Simulation summary

PBEsol gives D03 Ta3W (Fm-3m) a bulk modulus of 235 GPa.

PBEsol predicts that antifluorite K2S has a bulk modulus of 21 GPa.

PET-OMAD-S (machine-learned potential) predicts that CaCu5 (P6/mmm) has a bulk modulus of 98 GPa.

PET-OMAD-S (machine-learned potential) predicts that C15 SrRh2 has a bulk modulus of 126 GPa.

PET-OMAD-S (machine-learned potential) gives marcasite FeS2 a bulk modulus of 163 GPa. Measurements on it find a bulk modulus of 146.5 GPa (powder, high-pressure X-ray diffraction).

PBEsol gives Zr3ScRu4 (Im-3m) a bulk modulus of 191 GPa.

PET-OMAD-S (machine-learned potential) gives ScRh3 (Pm-3m) a bulk modulus of 190 GPa.

LDA gives InB3P4 (I-42m) a bulk modulus of 135 GPa.

PET-OMAD-S (machine-learned potential) predicts that HfSnO4 (I41md) has a bulk modulus of 198 GPa.

PET-MAD-S 1.6 (machine-learned potential) predicts that Ti2NbCN2 (I4/mmm) has a bulk modulus of 261 GPa.

SevenNet-l3i5 (machine-learned potential) gives TaVN2 (P-6m2) a bulk modulus of 334 GPa.

PBEsol gives L12 TiIr3 (Pm-3m) a bulk modulus of 328 GPa.

PET-OMAD-S (machine-learned potential) predicts that Mg2HgSeTe2 (I-4m2) has a bulk modulus of 39 GPa.

PET-OMAD-S (machine-learned potential) gives MgPb3S4 (Pm-3m) a bulk modulus of 59 GPa.

PET-OMAD-S (machine-learned potential) predicts that RbK3Br4 (Pm-3m) has a bulk modulus of 15 GPa.

PBEsol predicts that NaYSe2 (R-3m) has a bulk modulus of 41 GPa.

PBEsol predicts that rutile GeO2 (P42/mnm) has a bulk modulus of 229 GPa. When it is measured, the bulk modulus is 258 GPa (argutite, isothermal).

PBEsol predicts that SiGe (P-6m2) has a bulk modulus of 82 GPa.

PBEsol predicts that B1 ScS has a bulk modulus of 111 GPa.

PBEsol gives ZrPtGe (F-43m) (biaxially strained by +2% in the (111) plane) a bulk modulus of 142 GPa.

PBEsol predicts that antifluorite Mg2Sn (Fm-3m) has a bulk modulus of 44 GPa. When it is measured, the bulk modulus is 41.66 GPa (298 K, adiabatic).

PBEsol gives KYS2 (R-3m) a bulk modulus of 47 GPa.

PET-MAD-S 1.6 (machine-learned potential) predicts that GaInN2 (R-3m) has a bulk modulus of 212 GPa.

PET-OMat-S (machine-learned potential) gives WMo5Pt2 (P-4m2) a bulk modulus of 252 GPa.